compound  symmetry  system  functional  remark  result  measured
orthorhombic ZnAgPt2  Pmmm, no. 47  +2% biaxial strain in the (100) plane, other dimensions held  r2SCAN meta-GGA  -  electronic DOS in a window of about ±0.2 eV centered on the Fermi energy 0.334 states/eV per atom; average vF 8.253 10⁵ m/s; ΔE vs. the undeformed cell 13.36 meV/atom; half-trace of the in-plane stress tensor (compression negative) 6.609 GPa  -
hexagonal TaP (tantalum monophosphide)  P-6m2, no. 187  on the lattice of MoP  DFT (PBE)  -  electronic DOS in a window of about ±0.2 eV centered on the Fermi energy 0.157 states/eV per atom  -
orthorhombic ordered W0.25Mo0.75C  Pmm2, no. 25  +1.6% biaxial strain in the (001) plane  DFT-LDA  -  electronic DOS in a window of about ±0.2 eV centered on the Fermi energy 0.208 states/eV per atom  -
trigonal VZrHfN3  P3m1, no. 156  -2.4% biaxial strain in the (0001) plane  revTPSS  doubtful  electronic DOS in a window of about ±0.2 eV centered on the Fermi energy 0.467 states/eV per atom  -
Nb3W2Mo  P3m1  +1.6% uniaxial strain along [11-20]  LAK  -  electronic DOS in a window of about ±0.2 eV centered on the Fermi energy 0.706 states/eV per atom  -
Co5Pd2  C2/m  -1.5% biaxial strain in the (100) plane  DFT (PBEsol)  -  electronic DOS in a window of about ±0.2 eV centered on the Fermi energy 1.033 states/eV per atom; spin polarisation near the Fermi level -68.88 %; maximum spin magnetic moment on a single atom 1.766 μB; half-trace of the in-plane stress tensor (compression negative) -6.252 GPa  -
rock-salt HfN  Fm-3m  -1.6% biaxial strain in the (001) plane  DFT (PBEsol)  -  electronic DOS in a window of about ±0.2 eV centered on the Fermi energy 0.300 states/eV per atom; average vF 10.92 10⁵ m/s  -
cubic AuCuPdGe  F-43m, no. 216  at 5 GPa  r2SCAN meta-GGA  -  electronic DOS in a window of about ±0.2 eV centered on the Fermi energy 0.292 states/eV per atom; average vF 9.457 10⁵ m/s  -
cubic ordered Ba0.25Ca0.75  Fm-3m, no. 225  on the lattice of BaSr3  DFT (PBEsol)  doubtful  electronic DOS in a window of about ±0.2 eV centered on the Fermi energy 1.734 states/eV per atom; average vF 2.517 10⁵ m/s  -
WTiCSi  R3m  -  r2SCAN meta-GGA  -  electronic DOS in a window of about ±0.2 eV centered on the Fermi energy 0.688 states/eV per atom; average vF 3.935 10⁵ m/s  -
Hf2VCN2  Imm2  -4.5% biaxial strain in the (010) plane, other dimensions held  r2SCAN meta-GGA  not the ground state; doubtful  electronic DOS in a window of about ±0.2 eV centered on the Fermi energy 0.438 states/eV per atom; ΔE vs. the undeformed cell 108.7 meV/atom; half-trace of the in-plane stress tensor (compression negative) -40.36 GPa  -
hexagonal ordered TiSi0.5Ge0.5  P-6m2, no. 187  -0.8% biaxial strain in the (0001) plane  DFT (PBEsol)  doubtful  electronic DOS in a window of about ±0.2 eV centered on the Fermi energy 0.527 states/eV per atom  -
hexagonal MoC (molybdenum monocarbide)  P63/mmc, no. 194  at 10 GPa  r2SCAN meta-GGA  -  electronic DOS in a window of about ±0.2 eV centered on the Fermi energy 0.359 states/eV per atom  -
tetragonal Al3RhNi2  P4/mmm, no. 123  -  r2SCAN meta-GGA  -  electronic DOS in a window of about ±0.2 eV centered on the Fermi energy 0.361 states/eV per atom  -
rhombohedral NbSiC2  R3m, no. 160  +1.5% uniaxial strain along [1-100]  r2SCAN meta-GGA  -  electronic DOS in a window of about ±0.2 eV centered on the Fermi energy 0.419 states/eV per atom; average vF 3.578 10⁵ m/s  -
GaBSb2  R3m  -  r²SCAN+D3(BJ)  -  electronic DOS in a window of about ±0.2 eV centered on the Fermi energy 0.025 states/eV per atom  -
monoclinic In2Cu3Ag3  Pm, no. 6  -  r2SCAN meta-GGA  -  electronic DOS in a window of about ±0.2 eV centered on the Fermi energy 0.287 states/eV per atom  -
tetrataenite (FeNi)  -  +0.75% biaxial strain in the (001) plane  AM05  -  electronic DOS in a window of about ±0.2 eV centered on the Fermi energy 0.641 states/eV per atom; average vF 4.526 10⁵ m/s; spin polarisation near the Fermi level -45.67 %; maximum spin magnetic moment on a single atom 2.599 μB  unstrained FeNi (alloy, Fm-3m): ordered moment = 2.6 μB (for Fe, neutron diffuse scattering)
tetragonal Cs2AgBiI6 (caesium silver bismuth iodide)  P4/mmm, no. 123  -  DFT (PBEsol)  -  electronic DOS in a window of about ±0.2 eV centered on the Fermi energy 0.149 states/eV per atom  -
cubic ordered Mo0.25W0.75  Fm-3m, no. 225  +2% biaxial strain in the (001) plane  TPSS  doubtful: the k-mesh, or the interpolation on it, may be too coarse  electronic DOS in a window of about ±0.2 eV centered on the Fermi energy 0.511 states/eV per atom; average vF 5.523 10⁵ m/s  -
NbV2Si6  C222  -  DFT-LDA  -  electronic DOS in a window of about ±0.2 eV centered on the Fermi energy 0.493 states/eV per atom  -
tetragonal Cu2YLaSb4  P4mm, no. 99  -  r²SCAN+rVV10  -  electronic DOS in a window of about ±0.2 eV centered on the Fermi energy 0.282 states/eV per atom  -
CaCu5-type Co5La  -  -  DFT (PBEsol)  -  electronic DOS in a window of about ±0.2 eV centered on the Fermi energy 1.575 states/eV per atom; spin polarisation near the Fermi level -79.92 %; maximum spin magnetic moment on a single atom 1.493 μB  ordered moment = 1.76 μB (for Co, 293 K, time-of-flight neutron powder diffraction)
Ti3Al5  Pmmm  -1.5% biaxial strain in the (001) plane  r2SCAN meta-GGA  -  electronic DOS in a window of about ±0.2 eV centered on the Fermi energy 0.535 states/eV per atom; ΔE vs. the undeformed cell 5.730 meV/atom; half-trace of the in-plane stress tensor (compression negative) -3.705 GPa  -
monoclinic ordered PdNiGe0.5Si1.5  Pm, no. 6  -0.75% biaxial strain in the (010) plane  DFT (PBEsol)  -  electronic DOS in a window of about ±0.2 eV centered on the Fermi energy 0.249 states/eV per atom; ΔE vs. the undeformed cell 0.918 meV/atom; half-trace of the in-plane stress tensor (compression negative) -1.396 GPa  -
orthorhombic MoSi2C3  Imm2, no. 44  -  r2SCAN meta-GGA  -  electronic DOS in a window of about ±0.2 eV centered on the Fermi energy 0.394 states/eV per atom  -
orthorhombic Cu3Ni  Cmmm, no. 65  at 6 GPa  r2SCAN meta-GGA  -  electronic DOS in a window of about ±0.2 eV centered on the Fermi energy 0.467 states/eV per atom; average vF 5.926 10⁵ m/s  -
cubic PbH2 (lead(II) hydride)  Fm-3m, no. 225  -  DFT-LDA  doubtful  electronic DOS in a window of about ±0.2 eV centered on the Fermi energy 0.152 states/eV per atom  -
rhombohedral MgCuSe2  R3m, no. 160  +2% uniaxial strain along [0001]  RPBE  -  electronic DOS in a window of about ±0.2 eV centered on the Fermi energy 0.712 states/eV per atom; average vF 2.965 10⁵ m/s; ΔE vs. the undeformed cell 1.436 meV/atom; uniaxial stress σ (positive in tension) 0.963 GPa  -
monoclinic Nb2PdS3Se3  Cm, no. 8  +0.8% uniaxial strain along [010]  vdW-DF2  -  electronic DOS in a window of about ±0.2 eV centered on the Fermi energy 0.174 states/eV per atom; ΔE vs. the undeformed cell 0.642 meV/atom; uniaxial stress σ (positive in tension) 0.953 GPa  -
cubic Ni3Sb  Pm-3m, no. 221  -  DFT (PBEsol)  -  electronic DOS in a window of about ±0.2 eV centered on the Fermi energy 0.862 states/eV per atom; average vF 2.709 10⁵ m/s  -
orthorhombic CuCoY  Imma, no. 74  -  DFT-LDA  -  electronic DOS in a window of about ±0.2 eV centered on the Fermi energy 0.965 states/eV per atom; spin polarisation near the Fermi level -32.46 %; maximum spin magnetic moment on a single atom 0.412 μB  -